Crystal	Space group	Case	Functional	Remark	Result	lab value
KIrO2	P6_3/mmc, #194	-	PET-OMAD-S (machine-learned potential)	-	average volume per atom 12.7 A^3/atom	-
NbRu2RhAl2	P4mm, #99	-	HSE	-	average volume per atom 14.1 A^3/atom	-
Mo2O2IBr3	P1, #1	-	PBEsol+SOC	-	maximum absolute local orbital moment 0.036 Bohr magnetons	-
LuAl	Pm-3m, #221	under uniaxial strain of +0.8% in the [001] direction	r²SCAN	without LO-TO splitting	highest phonon wavenumber at q = 0 (without LO–TO splitting) 243 cm⁻¹	-
ZrRhPdAu	Pmmm	-	r²SCAN+SOC	-	formation energy -0.78 eV/atom	-
zinc-blende beryllium selenide	-	-	GW (G0W0@r²SCAN)	-	calculated band-gap energy 3.97 eV	band gap 4.3 eV (adamantine, 300 K)
InP	P63/mmc	-	HSE	-	average volume per atom 20.9 A^3/atom	InP (F-43m): volume 25.41 Å³/atom (diffraction)
Cs2RbTlF4	P2/m, #10	-	WC	-	calculated smallest direct gap 4.272 eV	-